{"compound": "TiTa3N6", "space_group": "P63/mcm", "method": "r2SCAN meta-GGA", "average volume per atom [A^3/atom]": 11.8}
{"compound": "Bi3GaSe6", "space_group": "P21/m", "method": "r2SCAN+rVV10", "net spin moment [μB/atom]": 0.00}
{"compound": "CoRhSbAs3", "space_group": "P-1", "system": "spin polarisation off", "method": "r2SCAN+rVV10", "heat of formation [eV atom⁻¹]": -0.40}
{"compound": "Sr2NiIrO6", "space_group": "P21/c", "system": "(10-1) surface", "method": "r2SCAN+U", "γ_surf [J/m²]": 1.18}
{"compound": "SrSi2", "space_group": "Pnma", "method": "HSE06 hybrid DFT", "computed band-gap energy [eV]": 1.05, "experiment": "SrSi2 (P4132): band gap 0.04 eV (infrared optical conductivity)"}
{"compound": "Cu2Ni3S4", "space_group": "P21/c", "system": "no spin", "method": "r2SCAN+rVV10", "density [g/cc]": 5.53, "cohesive energy [eV atom⁻¹]": 4.27, "Fermi-level density of states [per eV per atom]": 0.185}
{"compound": "ordered Ga0.25Al0.75N", "space_group": "Pm", "method": "HSE06 hybrid DFT", "computed minimum vertical gap between the valence and conduction bands [eV]": 4.95, "density [g/cc]": 4.04, "formation energy ΔE_cp relative to the most competing phases [meV atom⁻¹]": 4, "experiment": "Ga0.25Al0.75N (alloy, wurtzite, P63mc): band gap 5.25 eV (film, 300 K, deep-UV photoluminescence)"}
{"compound": "Na2Cd3S6", "space_group": "P-4m2", "method": "QSGW", "computed band-gap energy [eV]": 2.31}
{"compound": "Cu3InO3", "space_group": "Pnna", "method": "r2SCAN+rVV10", "density [g/cc]": 6.77, "formation energy ΔE_cp relative to the most competing phases [meV atom⁻¹]": 81, "cohesive energy [eV atom⁻¹]": 4.31}
{"compound": "Bi2SbSe5", "space_group": "P2/c", "method": "r2SCAN+rVV10", "density [g/cc]": 6.81, "formation energy ΔE_cp relative to the most competing phases [meV atom⁻¹]": 22, "cohesive energy [eV atom⁻¹]": 3.02, "Fermi-level density of states [per eV per atom]": 0.02}
{"compound": "terbium manganite", "space_group": "Pnma", "method": "r2SCAN meta-GGA", "heat of formation [eV atom⁻¹]": -3.05}
{"compound": "(110) Cd3NiCr8S16 surface", "space_group": "Cc", "method": "r2SCAN meta-GGA", "remark": "may be polar", "γ_surf [J/m²]": 0.96}